DFT results

PBEsol gives hexagonal Mn$_{6}$GaSn (space group P-6m2) (+1.6% [0001] uniaxial strain, lateral dimensions fixed) a ⟨d$_{NN}$⟩ of 2.481 Å, a smallest first-neighbour distance of gallium of 2.621 Å and a d$_{max}$ from Ga to its first coordination shell of 2.631 Å.
WC gives MgFe2O4 (space group I41/amd) (-2.4% uniaxial strain along [100]) a net magnetic moment μ of 0.00 Bohr magnetons per atom. Experimentally, unstrained MgFe2O4 (spinel, Fd-3m) has a saturation moment per atom of 0.157 μB.
revPBE gives ZrTaSiGe (space group Pm) (remark: doubtful: it includes the strain energy of another functional's geometry) a formation enthalpy of -0.49 eV per atom.
PET-OMAD-S (machine-learned potential) predicts that hexagonal Mg$_{2}$Ni (space group P6$_{2}$22) (ε$_{biax}$ = -1.2% in the (10-10) plane) has a V/N of 16.4 Å^3/atom. When unstrained Mg2Ni (P6222) is measured, the volume is 17.17 Å³/atom (diffraction).
HSE06 gives Fe2TaNbO8 (space group Imm2) (remark: not the ground state) a net magnetic moment μ of 0.83 Bohr magnetons per atom.
PBEsol predicts that orthorhombic ordered In$_{0.8}$Ga$_{0.2}$As (space group Imm2) has a formation enthalpy of -0.21 eV per atom.
LDA predicts that γ-germanium telluride (remark: doubtful) has a V/N of 24.9 Å^3/atom. As measured, GeTe (Fm-3m) has a volume of 27.16 Å³/atom (diffraction).
PBE0 predicts that cubic SrTiO3 (space group Pm-3m) has a calculated electronic band gap of 4.03 eV. Experimentally, it has a band gap of 3.2 eV (298 K).
PBE0@PBE gives trigonal MoSeTe (space group P3m1) (ε$_{biax}$ = +1.5% in the (0001) plane, all other strains zero) a calculated lowest direct bandgap of 1.739 eV.
mBJ gives monoclinic MgPb$_{4}$S$_{3}$Se$_{2}$ (space group Cm) (under +1.5% shear between [001] and [010]) a m$_{h}$* (harmonic average over directions) of 0.278 m_0.
MACE-MPA-0 (machine-learned potential) gives Sn2Ge7Si (space group R3m) a second-order elastic constant C$_{44}$ of 23.70 GPa, a ν$_{VRH}$ of 0.301, a H$_{V}$ (empirical estimate) of 4.371 GPa, a polycrystalline P-wave velocity of 4.475 km s⁻¹, an aggregate shear-wave velocity V$_{S}$ of 2.386 km s⁻¹ and a Debye temperature Θ$_{D}$ from the average sound velocity of 270.4 K.
MACE-MPA-0 (machine-learned potential) predicts that trigonal ScIn$_{2}$BN$_{4}$ (space group P3m1) has a formation enthalpy of -0.26 eV per atom.
WC predicts that trigonal ZrSiC$_{2}$ (space group P3m1) has a calculated electronic band gap of 1.06 eV.
MACE-MPA-0 (machine-learned potential) gives trigonal InGaAlN$_{3}$ (space group P3m1) a lowest Γ-point phonon frequency excluding acoustic modes (imaginary reported as negative) of 90.72 cm⁻¹.
PW91 predicts that orthorhombic Hf$_{3}$ZrCN$_{3}$ (space group Pmm2) (ε$_{biax}$ = -3% in the (001) plane) has an electronic density of states near the Fermi level (within about 0.2 eV) of 0.263 states/eV per atom.
MACE-MPA-0 (machine-learned potential) gives tetragonal ordered Hf$_{0.25}$Zr$_{0.25}$Ti$_{0.5}$O$_{2}$ (space group I-4) (ε$_{biax}$ = +1.5% in the (001) plane) a V/N of 11.2 Å^3/atom.
LDA gives an atomically thin sheet of ordered PbS$_{0.5}$Se$_{0.5}$ (biaxial strain ε$_{∥}$ = +2%) an E$_{vac}$ − E$_{CBM}$ of 3.46 eV.
PBEsol predicts that RuWO5 (space group Amm2) (+2.25% shear strain between [010] and [001]) has an electronic density of states near the Fermi level (within about 0.2 eV) of 0.245 states/eV per atom, a strain energy of 0.620 meV atom⁻¹ and a shearing stress (τ) of 0.679 GPa.
PBE gives an atomically thin sheet of TaS$_{2}$ (tantalum disulfide) an electronic density of states near the Fermi level (within about 0.4 eV) of 0.429 states/eV per atom.
PBE predicts that L12 trinickel aluminide has a V/N of 11.3 Å^3/atom.
PBE predicts that tetragonal K$_{2}$MgCrF$_{6}$ (space group I4/mmm) (P = 2.5 GPa) has a net magnetic moment μ of 0.40 Bohr magnetons per atom.
PBE predicts that rhombohedral CaZnSeTe (space group R3m) (P = 1.5 GPa) has a V/N of 24.9 Å^3/atom.
PBEsol predicts that an atomically thin sheet of ordered VZr$_{0.5}$Ti$_{0.5}$S$_{4}$ has an electronic density of states near the Fermi level (within about 0.2 eV) of 0.533 states/eV per atom, a spin polarization ratio near the Fermi energy of 72.28 % and a largest local magnetic moment (spin contribution) of 0.902 μB.
PBEsol gives Fe2Se3O9 (space group P63/m) (+3% uniaxial strain along [0001]) (remark: not the ground state) a largest local magnetic moment (spin contribution) of 3.932 μB, a strain energy of 3.145 meV atom⁻¹ and a uniaxial stress σ (positive in tension) of 2.667 GPa.